First-principles data

half-Heusler ScPdSb; DFT (PBEsol); volume: 21 Å³/atom
rock-salt lanthanum monoarsenide [Fm-3m, #225]; r2SCAN meta-GGA; volume: 30 Å³/atom [experiment: volume = 28.72 Å³/atom (diffraction)]
fcc elemental rhodium; DFT (PBEsol); volume: 14 Å³/atom [experiment: volume = 13.75 Å³/atom (diffraction)]
rock-salt SrSe [Fm-3m], at 2 GPa; DFT (PBE); volume: 30 Å³/atom [experiment: SrSe (Fm-3m) at ambient pressure: volume = 30.23 Å³/atom (diffraction)]
carborundum [P3m1, #156], at 7.5 GPa; DFT (PBEsol); volume: 10 Å³/atom [experiment: SiC (24-layer polytype, R3m) at ambient pressure: volume = 10.37 Å³/atom (diffraction)]
cubic cesium cadmium trichloride [Pm-3m, #221], at 1.5 GPa; PET-OMat-S (machine-learned potential); volume: 29 Å³/atom [experiment: CsCdCl3 (Pm-3m) at ambient pressure: volume = 28.12 Å³/atom (diffraction)]
LuPdGe [P63mc, #186]; MACE-MPA-0 (machine-learned potential); volume: 19 Å³/atom
ScGa2AlN4 [Cmmm, #65]; DFT (PBEsol); volume: 10 Å³/atom
LuIn3 [Pm-3m, #221]; optB86b-vdW; volume: 24 Å³/atom [experiment: volume = 23.59 Å³/atom (diffraction)]
ordered AlAs0.5Sb0.5 [P-4m2, #115], at 4 GPa; r2SCAN meta-GGA; volume: 25 Å³/atom
NbRuRhAl [P4mm, #99]; DFT (PBEsol); volume: 14 Å³/atom
GaF3 [R-3c]; revTPSS; volume: 12 Å³/atom [experiment: volume = 11.77 Å³/atom (293 K, diffraction)]
KRh2P2 [I4/mmm, #139]; DFT-LDA; volume: 19 Å³/atom [experiment: volume = 19.59 Å³/atom (diffraction)]
cubic boron monoarsenide [F-43m, #216], at 3 GPa; r2SCAN meta-GGA; volume: 13 Å³/atom [experiment: BAs (F-43m) at ambient pressure: volume = 13.63 Å³/atom (diffraction)]
lutecium [P63/mmc, #194], at 0.5 GPa; PET-OMAD-S (machine-learned potential); volume: 27 Å³/atom [experiment: Lu (P63/mmc) at ambient pressure: volume = 29.50 Å³/atom (diffraction)]
zinc-blende magnesium selenide [F-43m, #216]; DFT (PBEsol); volume: 26 Å³/atom